Computed values

According to DFT (PBEsol), BiSc (Fm-3m) (with the lattice vectors of ScSb) has an electronic density of states near the Fermi level (within about 0.2 eV) of 0.188 states/eV per atom, an average Fermi velocity of 6.799 10⁵ m/s, a Voigt–Reuss–Hill shear modulus of 40.02 GPa, a Young's modulus (Voigt–Reuss–Hill average) of 104.4 GPa, an elastic stiffness c11 of 207.5 GPa and an elastic stiffness c12 of 29.49 GPa.
When LaC2 (I4/mmm) is measured, the band gap is 0 eV (a metal, no gap). According to WC, α-LaC2 has a calculated VBM–CBM gap of 0.0 eV.
According to GLLB-SC, a two-dimensional crystal of TiPbBr6 (+0.8% uniaxial strain along the shortest lattice vector) has a reciprocal of the direction-averaged inverse hole effective mass of 1.190 m_e.
At the PET-OMat-S (machine-learned potential) level, In8CoLa2 (P4/mmm) (remark: without LO-TO splitting) shows a highest phonon wavenumber at q = 0 (without LO–TO splitting) of 167 cm⁻¹.
According to MACE-MPA-0 (machine-learned potential), OsCa2O4 (Cmce) has a mean atomic volume of 13 Å³ per atom.
According to DFT (PBE), ordered Zr0.5Ti0.5S2 (P-4m2) (remark: doubtful: the gap is so narrow that the bands may be inverted) has a reciprocal of the direction-averaged inverse hole effective mass of 0.281 m_e.
At the PW91 level, BiAuSSe (R3m) shows a mean atomic volume of 24 Å³ per atom.
According to PET-OMat-S (machine-learned potential), Hf4AuCuAl6 (C2/m) (-0.5% biaxial strain in the (001) plane) has a mean atomic volume of 17 Å³ per atom.
According to DFT (PBEsol), Bi3Sb5 (R3m) (+1.5% biaxial strain in the (0001) plane) has a cell length a of 8.949 Å, a c of 11.16 Å, a theoretical density of 7.950 g/cm^3, a mean NN distance of 2.978 Å, a shortest Sb–neighbor distance in the first coordination shell of 2.941 Å and a distance from Sb to its farthest first-shell neighbor of 3.447 Å.
According to DFT (PBE), Ni3MoGe2Si2 (Pm) has an average of the 6 shortest interatomic distances from the Mo site of 2.540 Å.
According to DFT (PBEsol), W2MoO9 (P-3m1) has a mean atomic volume of 14 Å³ per atom.
At the DFT (PBEsol) level, ordered CdSe0.75Te0.25 (P3m1) (ε_biax = +2.4% in the (0001) plane) (remark: doubtful: the gap is so narrow that the bands may be crossed or inverted) shows a calculated lowest direct bandgap of 0.068 eV.